Simulation summary

DFT (PBEsol) run on Ca5Cu2Cd [Fmmm] finished: a = 11.02 Å, b = 11.04 Å, lattice parameter c = 14.50 Å
DFT (r2SCAN) run on Sn₂GaZr₅ [I4/mcm] finished: ΔE_f = -0.6 eV/atom
HSE03 run on ordered HfS₀.₅Te₁.₅ [Pm], antimony substitutional on tellurium (site 2 of 3), 1 in 12 finished: N(E) within ~0.4 eV of E_F = 0.200 states/eV per atom
DFT (PBEsol) run on KV2Br3Cl3 [Cm] finished: ΔE_f = -1.3 eV/atom
TM run on tantalum dihydride [Fm-3m] finished: N(E) within ~0.2 eV of E_F = 0.383 states/eV per atom, mean Fermi speed = 5.209 10⁵ m/s
r2SCAN+D3(BJ) run on Hf3VS2Se6 [Cm], neutral Hf vacancy (next to 1 S and 5 Se), 36-atom cell, from the pure elements finished: defect formation enthalpy ΔH_f = 7.9 eV
hybrid DFT (HSE06) run on TiFe₄Si₃ [P4/mmm] finished: calculated largest E_g near the Fermi energy = 1.140 eV, calculated E_LUMO − E_HOMO = 1.140 eV
DFT (PBEsol) run on NbRh [P21/m] finished: average volume per atom = 15 A^3/atom [experiment: NbRh (P4/mmm): volume 15.38 Å³/atom (diffraction)]
DFT (r2SCAN) run on Ni3In [P63/mmc], Rh substituting for In, 1 in 6 (remark: doubtful: it includes the strain energy of another functional's geometry) finished: energy of substitution = 0.7 eV
DFT (PBEsol) run on Zr₆CN [P-31c], boron substitutional on nitrogen, 1 in 4 finished: energy of substitution = 3.6 eV
hybrid DFT (HSE06) run on AlInTiHf [I4/mmm] finished: speed of sound (longitudinal, polycrystalline) = 5.032 km/s, aggregate shear-wave velocity V_S = 2.964 km/s, elastic-constant Debye temperature T_D = 367.5 K
PBEsol+DMFT run on Al₂Ru₃Ta (110) [P4/mmm], 4.3 Å film finished: calculated band gap E_g = 0.0 eV
DFT (r2SCAN) run on bismuth oxytelluride [I4/mmm] finished: mass density = 9.408 g/cm3, mean NN distance = 2.564 Å, mean Te–neighbor distance (20 nearest neighbors) = 3.683 Å
SevenNet-0 (machine-learned potential) run on orthorhombic tungsten monoboride (100), 7.9 Å film finished: surface energy σ = 3.0 J m-2
DFT (PBEsol) run on ordered Ba₀.₂₅Ca₀.₇₅Al₂ [Cm], neutral aluminum vacancy (site 1 of 6), 36-atom cell, from the pure elements finished: defect formation enthalpy ΔH_f = 1.1 eV
DFT (PBEsol) run on Cd2SeTe [Pmm2], neutral Cd vacancy (site 3 of 6), 24-atom cell, from the pure elements (remark: doubtful: the cell, or its vacuum, may be too small for this result) finished: defect formation enthalpy ΔH_f = 2.3 eV
hybrid DFT (HSE06) run on GST124 [Pbam], nanosheet, 2 layers finished: calculated band gap E_g = 0.7 eV
BEEF-vdW run on Al₃AuSc₂ [R-3m], neutral gold on the scandium site, 24-atom cell, from the pure elements (remark: doubtful: it includes the strain energy of another functional's geometry) finished: defect formation enthalpy ΔH_f = 1.0 eV
DFT (LDA) run on CoNi7Si2Ge2 [Pm] finished: N(E) within ~0.4 eV of E_F = 0.461 states/eV per atom
DFT (PBEsol) run on AlCu₅Co (11-20) [R3m], 6.4 Å film finished: N(E) within ~0.2 eV of E_F = 0.557 states/eV per atom, DOS spin polarization near E_F = -44.15 %, largest local spin magnetic moment μ_spin = 1.801 μB
optB88-vdW run on FeMn₂C₆N₆ [P-31m], neutral manganese vacancy, 30-atom cell finished: calculated largest E_g near the Fermi energy = 0.925 eV, calculated E_LUMO − E_HOMO = 0.336 eV
r2SCAN+D3(BJ) run on β-gallium selenide, lithium substitutional on gallium, 1 in 16 finished: calculated largest E_g near the Fermi energy = 0.609 eV, calculated E_LUMO − E_HOMO = 0.226 eV [experiment: undoped GaSe (P63/mmc): band gap 2.0 eV]
EAM (force field) run on MgPt4Ni2Pd2 [Imm2] finished: K_0 = 199 GPa
DFT (r2SCAN) run on Zn₁₂Lu [C2/m] finished: a = 10.06 Å, b = 8.714 Å, lattice parameter c = 5.106 Å